{"formula": "CdLiRbS₂", "sg": "P3m1", "case": "same cell size and shape as CsLiCdS₂", "xc": "HSE06", "calculated smallest direct gap [eV]": 2.288}
{"formula": "beta′-molybdenum trioxide", "sg": "P2₁/c", "case": "+2.25% shear, axes [010] and [001]", "xc": "PBEsol", "calculated smallest direct gap [eV]": 1.368, "experiment": "MoO3 (orthorhombic alpha-MoO3, Pnma): smallest direct gap 3.2 eV (nanostructure, diffuse reflectance spectroscopy)"}
{"formula": "Ga₃P₂As", "sg": "P3m1", "xc": "HSE12", "calculated smallest direct gap [eV]": 2.501}
{"formula": "SrZrO₃ (strontium zirconate)", "sg": "R3̄c", "xc": "HSE06", "calculated smallest direct gap [eV]": 5.414}